{"formula": "GaTe", "sg": "P63/mmc", "xc": "rev-vdW-DF2", "remark": "doubtful", "electronic density of states near the Fermi level (within about 0.2 eV) [states/eV per atom]": 0.351, "⟨vF⟩ [10⁵ m/s]": 7.360}
{"formula": "NaBiZr2O6", "sg": "R3", "case": "-2% biaxial strain in the (10-10) plane", "xc": "r²SCAN", "cell volume per atom [A^3/atom]": 13.3}
{"formula": "AgCu2Sn", "sg": "Pm, #6", "case": "+1.6% strain applied along the [010] axis", "xc": "r²SCAN", "electronic density of states near the Fermi level (within about 0.2 eV) [states/eV per atom]": 0.235, "E_strained − E_unstrained [meV atom⁻¹]": 1.165, "σ_uniaxial (tensile > 0) [GPa]": 1.224}
{"formula": "alpha-SnSe", "sg": "Pnma", "case": "+0.5% uniaxial strain along [100]", "xc": "rev-vdW-DF2", "unit cell dimension a [angstrom]": 11.74, "length of lattice vector b [angstrom]": 4.208, "lattice constant c [angstrom]": 4.426, "mass per unit volume [g/cm3]": 6.006, "mean distance to the closest neighbouring atom [angstrom]": 2.780, "shortest Se nearest-neighbour distance [angstrom]": 2.780, "experimental value": "SnSe (Pnma): a = 11.497, b = 4.151, c = 4.452 Å (powder XRD, on the paper's own axes); unstrained SnSe (Pnma): density = 6.179 g/cm³"}
{"formula": "PbTiO3", "sg": "Pm-3m, #221", "case": "at p = 20 GPa", "xc": "DFT-LDA", "calculated minimum direct band gap [eV]": 1.324}
{"formula": "ordered CoS0.5Se0.5", "sg": "P4mm, #99", "case": "in the Fe2SSe lattice", "xc": "PBE+D3(BJ)", "calculated bandgap [eV]": 0.00}
{"formula": "Ba3Mn4Pt4", "sg": "Cmcm, #63", "xc": "GGA-PBE", "ΔHf [eV atom⁻¹]": -0.32}
{"formula": "vesignieite BaH2Cu3V2O10", "sg": "C2/m, #12", "case": "ε_biax = +1% in the (010) plane", "xc": "PET-MAD-S 1.6 (machine-learned potential)", "E_strained − E_unstrained [meV atom⁻¹]": 1.044, "mean in-plane stress (negative in compression) [GPa]": 1.403}
{"formula": "ScGa2AlO6", "sg": "Cm", "xc": "MACE-MPA-0 (machine-learned potential)", "cell volume per atom [A^3/atom]": 10.7}
{"formula": "PtPdNi2Ge4", "sg": "Pm, #6", "case": "-3% strain applied along the [001] axis", "xc": "vdW-DF-C09", "electronic density of states near the Fermi level (within about 0.2 eV) [states/eV per atom]": 0.288}
{"formula": "PbCdSeTe", "sg": "R3m, #160", "case": "at p = 6 GPa", "xc": "GGA-PBE", "remark": "without LO-TO splitting", "highest Γ-point phonon frequency [cm⁻¹]": 144}
{"formula": "Bi2Ga2As3Br3", "case": "2D sheet, in the Bi2In2As3Br3 lattice", "xc": "rVV10", "mean distance to the closest neighbouring atom [angstrom]": 2.593, "thickness between the outermost atoms [angstrom]": 7.808, "mean distance d_avg of the 6 nearest atoms from the Ga site [angstrom]": 2.887}
{"formula": "Ru7Rh2Pt5", "sg": "P3m1, #156", "xc": "GGA-PBEsol", "ΔHf [eV atom⁻¹]": 0.02}
{"formula": "MnCoB2", "sg": "I-4m2, #119", "xc": "r²SCAN", "net magnetization [μB/atom]": 0.51, "experimental value": "Co0.5Mn0.5B (alloy, Pnma): saturation moment per atom = 0.4245 μB (VSM)"}
{"formula": "KTlTeCl6", "sg": "P4/nmm, #129", "xc": "r²SCAN", "remark": "doubtful: it includes the strain energy of another functional's geometry", "energy per atom referenced to the F-43m atomic arrangement [meV atom⁻¹]": 0.147}
{"formula": "Ge2SbAlTe5", "sg": "P3m1, #156", "xc": "PET-OMat-S (machine-learned potential)", "remark": "doubtful: it includes the strain energy of another functional's geometry", "ΔHf [eV atom⁻¹]": -0.17}
{"formula": "NaZnO4", "sg": "P2/m, #10", "case": "+1.5% uniaxial deformation along [010], cell otherwise fixed", "xc": "GGA-PBEsol", "calculated bandgap [eV]": 0.00}
{"formula": "SnSi2O6", "sg": "C2, #5", "xc": "GGA-PBE", "remark": "doubtful", "mh* (harmonic average over directions) [mₑ]": 3.159}
{"formula": "ordered SnS0.5Se1.5", "sg": "P-3m1, #164", "case": "under biaxial strain of +1% in the (0001) plane, other dimensions fixed", "xc": "PBE+D3(BJ)", "calculated bandgap [eV]": 0.50}
{"formula": "FeSi-type OsSi", "sg": "P2_13, #198", "xc": "DFT-LDA", "ΔHf [eV atom⁻¹]": -0.39, "experimental value": "formation enthalpy = -65.2 kJ/mol (298 K)"}
{"formula": "AgAl", "sg": "P-6m2", "case": "+1.6% biaxial strain in the (0001) plane", "xc": "EAM (force field)", "remark": "doubtful: it relaxed to a cell whose proportions differ from the given one's by over 8%", "E_strained − E_unstrained [meV atom⁻¹]": 5.023, "mean in-plane stress (negative in compression) [GPa]": 2.804}
{"formula": "TiTa", "sg": "Cmmm, #65", "xc": "GGA-PBE", "unit cell dimension a [angstrom]": 3.277, "length of lattice vector b [angstrom]": 4.643, "lattice constant c [angstrom]": 4.645, "mass per unit volume [g/cm3]": 10.75, "mean distance to the closest neighbouring atom [angstrom]": 2.841, "shortest Ta nearest-neighbour distance [angstrom]": 2.841}
{"formula": "HfZr3Ti2N6", "sg": "Cm, #8", "case": "under biaxial strain of +1% in the (001) plane, other dimensions fixed", "xc": "PET-OMat-S (machine-learned potential)", "E_strained − E_unstrained [meV atom⁻¹]": 3.852, "mean in-plane stress (negative in compression) [GPa]": 5.372}
{"formula": "ScTaO4", "sg": "P2_1/c, #14", "xc": "r²SCAN", "cell volume per atom [A^3/atom]": 11.9}